Hf2Ti2In [Immm]; SCAN+rVV10; theoretical E$_{gap}$ 0.00 eV
orthorhombic Mo$_{2}$RuCu [Cmmm]; r2SCAN+D3(BJ); theoretical E$_{gap}$ 0.00 eV
tetragonal Cs$_{2}$MoF$_{5}$ [P4/mmm]; r2SCAN (remark: not the ground state); theoretical E$_{gap}$ 1.97 eV
trigonal YTi$_{2}$N$_{3}$ [P$\bar{3}$m1], lattice fixed to that of YHf$_{2}$N$_{3}$; r2SCAN+SOC; theoretical E$_{gap}$ 0.00 eV
monoclinic Sr$_{2}$Ca$_{4}$TeSe$_{2}$S$_{3}$ [C2]; HSE06; theoretical E$_{gap}$ 2.94 eV
tetragonal SrAgPd$_{2}$Ga [I$\bar{4}$m2]; HSE06; theoretical E$_{gap}$ 0.00 eV
tetragonal MgSiN$_{2}$ [I$\bar{4}$2d], lattice fixed to that of CdSiN$_{2}$; GLLB-SC; theoretical E$_{gap}$ 5.79 eV; vs experiment: unstrained MgSiN2 (Pna21): band gap = 5.6 eV (X-ray emission and absorption)
rhombohedral Ba$_{2}$CuO$_{2}$F [R$\bar{3}$m]; LDA+U (remark: doubtful: differences from other cells or methods may come from unequal k-meshes, smearings or other settings); theoretical E$_{gap}$ 2.71 eV
hexagonal AuAl$_{6}$Si$_{2}$ [P$\bar{6}$2m]; MS-B86bl; theoretical E$_{gap}$ 0.00 eV
tetragonal Ti$_{4}$N$_{5}$ [I4/m]; HSE06; theoretical E$_{gap}$ 0.00 eV
orthorhombic RbPSe$_{3}$ [Immm]; HSE06; theoretical E$_{gap}$ 1.57 eV
trigonal ordered Hf$_{0.5}$Ti$_{0.5}$SeTe [P3m1], lattice fixed to that of HfZrSe$_{2}$Te$_{2}$; PBEsol+DMFT; theoretical E$_{gap}$ 0.00 eV
MgSnO3 [P21/m], -3% biaxial strain in the (001) plane; SOGGA11-X; theoretical E$_{gap}$ 5.13 eV; vs experiment: MgSnO3 (phase not stated): optical gap = 3.38 eV (film, direct allowed, spray-deposited from 1:1 Mg:Sn solution, annealed at 500 C, Tauc plot)
monoclinic Rb$_{2}$TlInBr$_{4}$ [P2/m]; r2SCAN+SOC; theoretical E$_{gap}$ 2.93 eV
monoclinic Cu$_{3}$Al$_{3}$Se$_{4}$S$_{2}$ [Cm]; HSE06; theoretical E$_{gap}$ 0.40 eV
orthorhombic BaRh$_{2}$GeP [Fmm2]; HSE06; theoretical E$_{gap}$ 0.00 eV
tetragonal KTaN$_{2}$ [I$\bar{4}$2d]; GW (G₀W₀@PBEsol); theoretical E$_{gap}$ 3.52 eV; vs experiment: KTaN2 (Pbca): band gap = 2.5 eV (powder, diffuse reflectance)
tetragonal RbMgAgTe$_{2}$ [I$\bar{4}$m2], lattice fixed to that of CsMgAgTe$_{2}$; r2SCAN0; theoretical E$_{gap}$ 3.18 eV
CdZn3Se2Te2 [R3m], +1.5% uniaxial strain along [11-20]; HSE06; theoretical E$_{gap}$ 0.86 eV
tetragonal ordered Sc$_{0.5}$Ga$_{0.25}$Al$_{0.25}$N [I$\bar{4}$], +2.4% isotropic strain within the (001) plane; HSE06; theoretical E$_{gap}$ 3.99 eV
CsB2NbO6 [R-3m]; evGW0@r2SCAN; theoretical E$_{gap}$ 4.56 eV
rhombohedral ordered In$_{0.4}$Al$_{0.6}$P [R$\bar{3}$m]; HSE06; theoretical E$_{gap}$ 0.00 eV
tetragonal Co$_{4}$NiPtGa$_{6}$ [I4/mmm]; HSE06; theoretical E$_{gap}$ 0.00 eV
orthorhombic ScInSb$_{2}$Te$_{6}$ [Imm2]; HISS (remark: doubtful: it relaxed to a cell whose proportions differ from the given one's by over 8%); theoretical E$_{gap}$ 0.24 eV
orthorhombic PdGeTe [Pmn2$_{1}$]; HISS+SOC; theoretical E$_{gap}$ 0.00 eV
Cu3Si2 [R-3m], +2.25% shear strain between [0001] and [1-100]; optB88-vdW; theoretical E$_{gap}$ 0.00 eV
trigonal Al$_{6}$PAs$_{5}$ [P3m1]; LDA; theoretical E$_{gap}$ 1.59 eV
trigonal Bi$_{4}$As$_{2}$Se$_{3}$ [P$\bar{3}$m1], uniaxial [1$\bar{1}$00] strain of -3%; B3LYP; theoretical E$_{gap}$ 0.96 eV
cubic ordered Mg$_{0.75}$Cd$_{0.25}$Se [P$\bar{4}$3m]; GLLB-SC; theoretical E$_{gap}$ 3.75 eV
CuAl2-type FeGe$_{2}$; HSEsol; theoretical E$_{gap}$ 0.00 eV; vs experiment: band gap = 0 eV (metallic, no gap)
triclinic CdAlGaSe$_{3}$Te [P1]; DD-RSH-CAM; theoretical E$_{gap}$ 2.87 eV
rhombohedral Ba$_{2}$Zn$_{3}$Ag [R$\bar{3}$m]; r2SCAN; theoretical E$_{gap}$ 0.00 eV